DFT results

PbCd3S4 (Cm), (100)-plane biaxial strain: +2% | hybrid DFT (HSE06) (remark: without LO-TO splitting) | top optical phonon 298 cm-1
Na2SrPbBr6 (R3) | DFT (PBEsol) | shear modulus (Hill average) 6.34 GPa | Young's modulus (Hill average) 17.14 GPa | elastic constant C11 27.49 GPa | elastic constant C12 16.31 GPa | elastic constant C13 15.59 GPa
LaAuOSe (P4/nmm) | DFT (r2SCAN) | hole mass (harmonic mean over directions) 0.453 m_e
MgAgVO4 (I-4) | PET-OMat-S (machine-learned potential) | elastic constant C44 20.47 GPa | Poisson's ratio (Hill average) 0.332 | longitudinal speed of sound in a polycrystal 4.455 km/s | transverse speed of sound in a polycrystal 2.232 km/s | elastic Debye temperature 295.6 K
rock-salt indium mononitride, sheared by +2.25% between the [110] and [001] axes | DFT (PBEsol) (remark: without LO-TO splitting) | top optical phonon 275 cm-1; vs observed: InN (F-43m): highest zone-centre phonon = 457 cm⁻¹ (film, Raman scattering)
MgYPdRh (F-43m) | hybrid DFT (HSE06) (remark: doubtful: it includes the strain energy of another functional's geometry) | energy of formation -0.89 eV/atom
NiCo2SiGe (P-6m2), at a pressure of 3 GPa | DFT (r2SCAN) | resistivity from phonons at 300 K (in the basal plane) 14.19 μΩ cm | resistivity from phonons at 300 K (along c) 25.38 μΩ cm | electron-phonon coupling constant λ 0.252 | electrons' mean free path at 300 K 6.955 nm
2H-niobium(IV) sulfide (P6_3/mmc) | PBEsol+DMFT | largest lasting moment of a d shell in the paramagnet 0.247 μB | largest instantaneous moment of a d shell 1.691 μB | mass enhancement of the quasiparticles 1.170
RhCu8 (I4/mmm) | DFT-LDA | theoretical band gap 0.00 eV
Zr2MoAg (P4/mmm) | PBEsol+DMFT | largest lasting moment of a d shell in the paramagnet 0.086 μB | largest instantaneous moment of a d shell 1.709 μB | mass enhancement of the quasiparticles 1.035
La2PdSn3 (Cm) | DFT (r2SCAN) (remark: doubtful) | electron-phonon coupling constant λ 0.564 | electrons' mean free path at 300 K 2.312 nm
Ga3PSb2 (Imm2) | DFT-LDA | volume 24.8 Å³/atom